Simulation summary

| Formula | Symmetry | Case | experiment | Theory | Calculated bandgap energy [eV] |
|---|---|---|---|---|---|
| CoPSe | Pbca | - | - | HSE06 | 1.45 |
| monoclinic Mo3SiGe5 | C2 | - | - | vdW-DF3-opt1 | 0.00 |
| monoclinic Pd5Ag2(001) | C2/c | film 10.7 angstroms in thickness | - | rev-vdW-DF2 | 0.00 |
| Pt | - | (10-10) film, about 10 Å thick, with Ir for the outermost Pt | - | HSE06 | 0.00 |
| PdAu2Sn4 | C2/m | (010) surface, 8.3 Å film | - | r2SCAN+SOC | 0.00 |
| B1 SrO | - | - | band gap = 5.77 eV | PBEsol | 3.20 |
| orthorhombic Zr2Ni2In | Cmmm | - | - | MVS | 0.00 |
| BaBi5 | Immm | (100) surface, 10.1 Å film | - | SCAN+rVV10 | 0.00 |
| monoclinic Hf3Zr3S2Se10 | Cm | - | - | B3LYP | 1.55 |
| ScMo2Al4 | I4/mmm | - | - | r²SCAN | 0.00 |
| tetragonal Zr4FeCo3 | I4/mmm | - | - | r²SCAN | 0.00 |
| monoclinic Mn3Ga2Al2(100) | C2/m | film 8.1 angstroms in thickness | - | HISS | 0.00 |
| CaScPt2Ga2 | P-3m1 | (11-20) surface, 4.4 Å film | - | HSE12s | 0.00 |
| tetragonal Ca5Au4In(101) | P4/mmm | film 10.5 angstroms in thickness | - | LDA | 0.00 |
| tetragonal Nb5Ga3(101) | I4/mcm | film 11.3 angstroms in thickness | bulk Nb5Ga3 (tetragonal, I4/mcm): band gap = 0 eV (a metal, no gap) | r2SCAN+SOC | 0.00 |
| rhombohedral GaTe | R-3m | - | GaTe (layered, C2/m): band gap = 1.8 eV (0 K) | HSE06+D3 | 0.90 |
| TlHgCl3 | Pnma | - | band gap = 2.74 eV (single crystal, 292 K, optical absorption edge) | PBEsol | 2.54 |
| hexagonal CaAu3Zn3(0001) | P63/m | film 8.4 angstroms in thickness | - | HSE06 | 0.00 |
| Cs2In2As2O | C2/m | - | - | HSE06 | 1.68 |
| orthorhombic MoPt2Cu | Cmmm | - | - | optPBE-vdW | 0.00 |
| orthorhombic Zr2O(010) | Pnnm | film 8.5 angstroms in thickness | - | HSEsol | 0.00 |
| rhombohedral CaHfO3(10-11) | R-3 | film 9.1 angstroms in thickness | - | HSE06 | 4.85 |
| hexagonal Mg3Y3PtPd2(10-10) | P-62m | film 6.3 angstroms in thickness | - | WC | 0.00 |
| trigonal GeTe | P3m1 | sheet, 1L nanosheet | bulk GeTe (amorphous): optical gap = 0.5 eV (300 K, photon energy where absorption coefficient is 100 cm-1, optical absorption) | HSE06 | 2.35 |